First-principles data

compound & space group & case & observed & theory & remark & result \\
\hline
Hf$_4$GaGeB$_2$ & P$\bar{6}$m2 & lattice parameters set to Hf$_4$GaGeC$_2$ values & - & PET-MAD-S 1.6 (machine-learned potential) & - & Hill-averaged shear modulus G$_H$ 75.20 GPa; aggregate Young's modulus Y (VRH) 192.4 GPa; stiffness matrix element C11 214.6 GPa; stiffness matrix element C12 86.71 GPa; stiffness matrix element C13 120.3 GPa; stiffness matrix element C33 235.6 GPa \\
C$_{26}$H$_{18}$Se$_2$ & P$\bar{1}$ & at 1 GPa & - & r²SCAN+D3(BJ) & doubtful & CBM effective mass 7.65 m₀ \\
trigonal HfTaS₂Se₂ & P3̄m1 & - & - & rVV10 & without LO-TO splitting & ω$_{max}$(Γ) 323 cm⁻¹ \\
Hf2Zr2NbN5 & R-3m & on the lattice of Hf2Ti2NbN5 & - & DFT-r2SCAN & doubtful & D(E) averaged from about 0.2 eV below to about 0.2 eV above E$_F$ 0.337 states/eV per atom \\
CuCoCl$_3$I & P1 & - & - & DFT-PBEsol & - & D(E) averaged from about 0.2 eV below to about 0.2 eV above E$_F$ 0.766 states/eV per atom; degree of spin polarisation around E$_F$ -71.95 %; max. atomic spin moment m$_s$ 2.457 Bohr magnetons \\
epsilon-Ag$_3$Sn & - & - & volume = 18.49 Å³/atom (diffraction) & DFT-r2SCAN & - & cell volume per atom 18.8 Å3/atom \\
Ti$_5$MoRu$_4$ & P4/mmm & shear strain of +1.5% between the [001] and [110] directions & - & MACE-MPA-0 (machine-learned potential) & - & strain energy 0.703 meV per atom; shear component of the stress tensor 1.015 GPa \\
In8As7Sb & R3 & +3% uniaxial strain along [11-20] & - & MS-B86bl & - & strain energy 4.661 meV per atom; uniaxial tensile stress (negative in compression) 1.897 GPa \\